First-principles data

PBEsol run on tetragonal BeSeO4 (beryllium selenate) (I-4), in the BeSO4 lattice finished: min. optical phonon freq. at Γ (imag. as negative) = 191.2 cm⁻¹, orientationally averaged electronic relative permittivity ε_r,∞ = 2.997, long-wavelength index of refraction (isotropic average) = 1.731, refractive index difference n_e − n_o = 0.027; vs measured: unstrained BeSeO4 (phase not stated): refractive index = 1.542 (at 589 nm, only one index listed)
PET-OMat-S (machine-learned potential) run on tetragonal In2 N7 Sc5 (I-4m2) finished: single-crystal elastic constant C44 = 63.40 GPa, Poisson's ratio (Voigt–Reuss–Hill average) = 0.344, polycrystalline longitudinal sound velocity = 6.638 km/s, shear sound speed (polycrystalline) = 3.237 km/s, θ_D from elastic constants = 438.4 K
r²SCAN run on cubic F3 Nb1 Rb1 (Pm-3m), +2.4% strain applied along the [110] axis finished: D(E) averaged from about 0.2 eV below to about 0.2 eV above E_F = 1.207 states/eV per atom
PET-OMat-S (machine-learned potential) run on orthorhombic Co3 Ni2 Si10 (Immm), shear strain of +3.6% between the [001] and [100] directions finished: elastic strain energy = 2.007 meV per atom, σ_shear = 1.409 GPa
GW (G₀W₀@PBE) run on BaAlSiH (P3m1) finished: calculated E_g = 1.14 eV
PBE run on rock-salt strontium monosulfide (Fm-3m), (110)-plane biaxial strain: +3.6%, cell clamped out of plane finished: average distance from each atom to its closest neighbor = 3.086 Å, d_min(S–first shell) = 3.086 Å, longest center-to-vertex distance in the S coordination polyhedron = 3.140 Å
LDA run on rhombohedral Au5 Sn1 (R32), (10-10)-plane biaxial strain: +1.6%, cell clamped out of plane finished: D(E) averaged from about 0.2 eV below to about 0.2 eV above E_F = 0.268 states/eV per atom, mean in-plane stress (negative in compression) = 5.650 GPa
optB88-vdW run on KAs2 (Fd-3m) (remark: doubtful) finished: D(E) averaged from about 0.2 eV below to about 0.2 eV above E_F = 0.738 states/eV per atom
LDA run on rock-salt lithium chloride (Fm-3m) finished: electron effective mass = 0.42 m_0
PBE run on 3C-carborundum, -3% strain applied along the [110] axis finished: mean atomic volume = 10.3 Å³ per atom; vs measured: unstrained SiC (F-43m): volume = 10.35 Å³/atom (diffraction)
LDA run on tetragonal Hg1 Se1 Te2 Zn2 (I-4m2) (remark: doubtful: the gap is so narrow that the bands may be inverted) finished: hole effective mass (harmonic mean over directions) = 0.062 m_0
PBE0 run on Ga5As4Sb (R3m), +2.4% uniaxial strain along [0001] finished: calculated minimum direct band gap = 0.916 eV
PBE run on trigonal Al1 Co1 Cu1 (P3m1) finished: net spin moment = 0.33 Bohr magnetons per atom
SCAN run on orthorhombic Mo3 Sn1 Te8 (Pmm2) finished: calculated E_g = 0.00 eV
PBEsol run on cubic Ni4 Ta1 Ti1 (F-43m) finished: net spin moment = 0.00 Bohr magnetons per atom
MACE-MPA-0 (machine-learned potential) run on trigonal Ge5 Si1 (P3m1), +0.75% isotropic strain within the (11-20) plane finished: elastic strain energy = 1.245 meV per atom, mean in-plane stress (negative in compression) = 1.151 GPa
r²SCAN run on Tl2BrI (P4/mmm) finished: mean atomic volume = 40.8 Å³ per atom
PET-MAD-S 1.6+D3(BJ) (machine-learned potential) run on rhombohedral Sb2Te3 (diantimony tritelluride) (R-3m), +2% isotropic strain within the (0001) plane finished: mean atomic volume = 33.4 Å³ per atom; vs measured: unstrained Sb2Te3 (R-3m): volume = 31.97 Å³/atom (302 K, diffraction)
GFN1-xTB (tight binding) run on Bi5SbTe6 (P3m1), +1.5% biaxial strain in the (0001) plane finished: elastic strain energy = 2.484 meV per atom, mean in-plane stress (negative in compression) = 0.857 GPa
SCAN run on CuPt-ordered In2PAs, +0.5% strain applied along the [0001] axis finished: mean atomic volume = 26.8 Å³ per atom
MACE-MPA-0 (machine-learned potential) run on orthorhombic FeB (iron monoboride) (Pnma), -1% strain applied along the [001] axis finished: elastic strain energy = 0.922 meV per atom, longitudinal stress in uniaxial tension (+) or compression (−) = -3.808 GPa
PBEsol run on trigonal Al1 O3 Y1 (P3m1) finished: single-crystal elastic constant C13 = 64.76 GPa, single-crystal elastic constant C33 = 77.76 GPa, single-crystal elastic constant C44 = 56.11 GPa, Poisson's ratio (Voigt–Reuss–Hill average) = 0.349, polycrystalline longitudinal sound velocity = 5.652 km/s, shear sound speed (polycrystalline) = 2.723 km/s; vs measured: Al1 O3 Y1 (perovskite structure, Pnma): longitudinal speed of sound = 8.12 km/s (polycrystal), transverse speed of sound = 4.57 km/s (polycrystal)
optB88-vdW run on rhombohedral LaAlO3 (R-3c) finished: hole effective mass (harmonic mean over directions) = 1.652 m_0
SevenNet-0 (machine-learned potential) run on ZrNbMn (Imma), -0.8% uniaxial strain along [001] (remark: doubtful: it relaxed to a cell whose proportions differ from the given one's by over 8%) finished: elastic strain energy = 0.165 meV per atom, longitudinal stress in uniaxial tension (+) or compression (−) = -0.397 GPa